GGA-PBEsol predicts that NaAlNH (#186) has an elastic stiffness coefficient c13 of 28.26 GPa, an elastic stiffness coefficient c33 of 108.2 GPa, an elastic stiffness coefficient c44 of 40.69 GPa, a Voigt-Reuss-Hill Poisson ratio ν_VRH of 0.220, a longitudinal acoustic velocity (polycrystalline average) of 8.155 km/s and a shear sound speed (polycrystalline) of 4.884 km/s.

GGA-PBEsol predicts that Ba3CuN2O (#123) has a bulk modulus of 70 GPa.

r²SCAN gives Mg3Ga2O6 (#160) (remark: doubtful) a Tr(κ_L)/3 at 300 K of 6.970 W/(m·K), an in-plane (⊥ c) lattice thermal conductivity at 300 K of 8.328 W/(m·K), a lattice thermal conductivity κ_L along c at 300 K of 4.254 W/(m·K) and a mean phonon thermal conductivity κ_ph at 300 K, excluding phonon-isotope scattering of 7.061 W/(m·K).

MACE-MPA-0 (machine-learned potential) gives MgCd3SeTe3 (Pm) (on the lattice of MgCd3STe3) (remark: without LO-TO splitting) a maximum zone-center phonon frequency (no LO-TO splitting) of 258 cm^-1.

PBE0 predicts that Li2BaCaP2 (#164) has a V/N of 21.9 Å^3/atom.

HSE12 gives Hg7Sn (#225) a density of states within about 0.2 eV of the Fermi energy of 0.278 states/eV per atom.

LDA+U gives dicesium plutonium hexachloride (Cs2PuCl6) (#164) (+2.4% biaxial strain in the (11-20) plane) a magnetization M of 0.44 μB/atom.

GGA-PBEsol gives Cu2HgPbS4 (#121) (at 4 GPa) a V/N of 20.5 Å^3/atom.

r²SCAN gives rhombohedral perovskite lanthanum gallate (+2.4% uniaxial strain along [1-100]) a computed VBM–CBM gap of 4.28 eV. In experiments on unstrained LaGaO3 (Pnma), the band gap is 4.4 eV.

LDA predicts that Ag3VS3Se (#160) has a heat of formation of -0.39 eV atom⁻¹.

HSE predicts that scandium niobate (ScNbO4) (#15) has a computed smallest direct gap of 5.061 eV. In the lab, ScNbO4 (monoclinic wolframite-type, P2/c) shows a band gap of 4.8 eV (powder, UV-vis diffuse reflectance).

AM05 predicts that calcium peroxide (CaO2) (#63) (-3% biaxial strain in the (001) plane) has a V/N of 13.5 Å^3/atom.

r2SCAN+rVV10 predicts that NbCo2Ga (#139) has a density of states within about 0.4 eV of the Fermi energy of 0.259 states/eV per atom, a spin polarization near the Fermi level of 74.69 % and a maximum local spin moment of 1.169 μ_B.

LDA predicts that Rb2AgRhH6 (#164) has an electron effective mass m* of 0.73 m_0.

LC-ωPBE predicts that GaB3Sb2As2 (#8) (+2% uniaxial strain along [010], other dimensions held) has a computed VBM–CBM gap of 5.22 eV.

SevenNet-0 (machine-learned potential) predicts that La4Ga2Al (#166) (remark: without LO-TO splitting) has a maximum zone-center phonon frequency (no LO-TO splitting) of 178 cm^-1.

rVV10 predicts that Ge2LaNbO6 (#146) has a heat of formation of -2.37 eV atom⁻¹.

LDA predicts that NaTlIn2Cl4 (#10) has an electron effective mass m* of 0.48 m_0.

optPBE-vdW predicts that TiGaSi (#63) has a density of states within about 0.2 eV of the Fermi energy of 0.541 states/eV per atom.

HSE predicts that ZrTaFe2 (P4/mmm) (remark: doubtful) has a heat of formation of 0.06 eV atom⁻¹.

GGA-PBEsol predicts that Gd3Na2InS6 (#12) has a bulk modulus of 45 GPa.

r²SCAN gives Bi2O2S (Pnnm) (at 16 GPa) an average electronic part of the relative permittivity of 9.835 and a direction-averaged n(0) of 3.136.

PET-MAD-S 1.6 (machine-learned potential) predicts that NaSrInF6 (#149) has a heat of formation of -3.35 eV atom⁻¹.

GGA-PBEsol gives LaNbSe4 (#88) (remark: doubtful) an average electronic part of the relative permittivity of 11.55 and a direction-averaged n(0) of 3.399.